rock-salt cesium fluoride
functional: BLYP
heat of formation: -2.71 eV atom⁻¹
measured: formation enthalpy = -554.8 kJ/mol (298 K, thermochemical table)